Formula & Space group & Case & Functional & Remark & Highest Γ-point phonon frequency [cm⁻¹] & measured \\
\hline
L12 ScIn3 & - & - & DFT (PBEsol) & without LO-TO splitting & 190 & - \\
KLaFeTaO6 & P4mm & - & MACE-MPA-0 (machine-learned potential) & not the ground state; without LO-TO splitting & 724 & - \\
cubic KRbInNaCl6 & No. 216 & - & PET-OMat-S (machine-learned potential) & without LO-TO splitting & 285 & - \\
hexagonal PbSe & No. 194 & - & SevenNet-0 (machine-learned potential) & without LO-TO splitting & 98 & - \\
Na2MoO4 & Cmcm & on the lattice of Na2CrO4 & PET-OMat-S (machine-learned potential) & without LO-TO splitting & 857 & unstrained Na2MoO4 (cubic spinel, Fd-3m): highest zone-centre phonon 888 cm⁻¹ (powder, 300 K, Raman spectroscopy) \\
hexagonal close-packed Pd & - & - & DFT (PBEsol) & without LO-TO splitting & 226 & - \\
L10 NiFe & P4/mmm & at 5 GPa & EAM (force field) & without LO-TO splitting & 538 & - \\
tetragonal HfZrN2 & No. 123 & (001) plane strained biaxially by +1% & SevenNet-l3i5 (machine-learned potential) & without LO-TO splitting & 488 & - \\
IrMo2Al & P4/mmm & - & PET-OMat-S (machine-learned potential) & without LO-TO splitting & 340 & - \\
cubic Cu4Br3Cl & No. 221 & - & PET-MAD-S 1.6 (machine-learned potential) & without LO-TO splitting & 163 & - \\
CaGe6N8 & Imm2 & - & PET-MAD-S 1.6 (machine-learned potential) & without LO-TO splitting & 900 & - \\
Pb3Hf3Al2C2 & P-4m2 & - & PET-OMat-S (machine-learned potential) & without LO-TO splitting & 591 & - \\